Simulation summary

[MACE-MPA-0 (machine-learned potential)] rhombohedral Ni3Cu3Sn2 intermetallic (R3m, #160): volume = 13.6 Å3/atom
[PET-OMAD-S (machine-learned potential)] trigonal BeGeBi2 (P3m1, #156): GH = 21.24 GPa, E_VRH = 55.11 GPa, elastic constant C11 = 75.80 GPa, elastic constant C12 = 34.08 GPa, elastic constant C13 = 24.07 GPa, elastic constant C33 = 92.19 GPa
[SevenNet-l3i5 (machine-learned potential)] NbVW2 (P2/m), -2.4% uniaxial strain along [010]: volume = 15.9 Å3/atom
[SevenNet-0 (machine-learned potential)] rhombohedral RuCoNi2Al4 intermetallic (R-3m, #166): elastic constant C44 = 37.89 GPa, ν_VRH = 0.378, longitudinal sound velocity vl (polycrystalline) = 6.034 km s⁻¹, polycrystalline shear wave velocity = 2.669 km s⁻¹, θD from elastic constants = 387.4 K
[PET-OMat-S (machine-learned potential)] monoclinic zirconium molybdenum platinum silicide ZrMoPt4Si6 (Pm, #6): E_f = -0.63 eV per atom
[GGA-PBE] orthorhombic MnCaOS (Pmmm, #47): density of electronic states g(E) within roughly 0.2 eV on either side of the Fermi level = 0.353 states/eV per atom, average vF = 3.610 10⁵ m/s, spin polarization near the Fermi level = -39.51 %, largest local magnetic moment (spin contribution) = 3.576 μ_B
[GGA-PBEsol] Ge5SiN8 (I-4): static εr = 11.7
[GGA-PBE] rhombohedral GeO2 (R32, #155) (remark: without LO-TO splitting): ω_max(Γ) = 926 cm-1 [expt.: GeO2 (rutile-type, P42/mnm): highest zone-centre phonon 873 cm⁻¹ (300 K, micro-Raman spectroscopy)]
[PBE+D3(BJ)] orthorhombic Al2B2N3Sb (Pmm2, #25): E_f = -0.13 eV per atom
[GGA-PBEsol] monoclinic Ni3PtGeSi3 (Pm, #6), (010) in-plane biaxial strain of +2.4%, no out-of-plane cell relaxation (remark: doubtful): E_strain = 16.71 meV/atom
[GGA-PBEsol] tetragonal sodium lanthanum manganese oxide NaLaMn2O6 (P4/mmm, #123), -0.8% [110] uniaxial strain (remark: not the ground state): avg. transverse strain εT = 0.217 %
[GGA-PBE] cubic magnesium yttrium arsenide Mg3Y2As4 (P-43m, #215): elastic constant C44 = 12.38 GPa, ν_VRH = 0.355, longitudinal sound velocity vl (polycrystalline) = 4.460 km s⁻¹, polycrystalline shear wave velocity = 2.117 km s⁻¹, θD from elastic constants = 229.8 K
[GGA-PBEsol] rhombohedral GeS (R3m, #160), -1% [0001] uniaxial strain: volume = 19.2 Å3/atom [expt.: unstrained GeS (Pnma): volume 20.54 Å³/atom (diffraction)]
[r2SCAN meta-GGA] tetragonal lead aluminum hafnium oxide PbAl2HfO6 (I-42m, #121): electron effective mass = 1.01 m₀
[r2SCAN+rVV10] rhombohedral Ti4PbC3Ge2 (R3m, #160), pressurized to 6 GPa: unit cell dimension a = 3.178 angstrom, c lattice constant = 55.58 angstrom, theoretical density = 5.942 g/cm^3, avg. NN distance rNN = 2.170 angstrom, average Ti-site bond length (first coordination sphere) = 2.165 angstrom
[GGA-PBE] AgAlTe2 (R3m): E_f = -0.25 eV per atom
[PET-OMAD-S (machine-learned potential)] tetragonal rhenium arsenide Re5As4 (I4/m, #87): volume = 16.6 Å3/atom
[GGA-PBEsol] α-KHF2, +0.75% [110] uniaxial strain: volume = 13.4 Å3/atom [expt.: unstrained KHF2 (I4/mcm): volume 13.68 Å³/atom (diffraction)]
[revPBE] hexagonal AlNb6SiC4 (P-6m2, #187): E_f = -0.62 eV per atom
[PET-OMat-S (machine-learned potential)] Hf3Zr3N4 (Cm), -2% uniaxial strain along [001]: E_strain = 5.188 meV/atom, stress along the uniaxial loading direction (positive for tension) = -5.844 GPa
[GGA-PBE] otavite (CdCO3) (R-3c): orientationally averaged effective hole mass (harmonic average) = 1.804 m₀
[GGA-PBEsol] monoclinic VMnAs2Br2 (Pm, #6): calculated energy band gap = 0.00 eV
[MACE-MPA-0 (machine-learned potential)] InVSe4 (P21/c), -0.5% uniaxial strain along [010]: E_strain = 0.145 meV/atom, stress along the uniaxial loading direction (positive for tension) = -0.423 GPa
[GGA-PBE] hexagonal magnesium tin nitride MgSnN2 (P-6m2, #187) (remark: doubtful): density of electronic states g(E) within roughly 0.2 eV on either side of the Fermi level = 0.048 states/eV per atom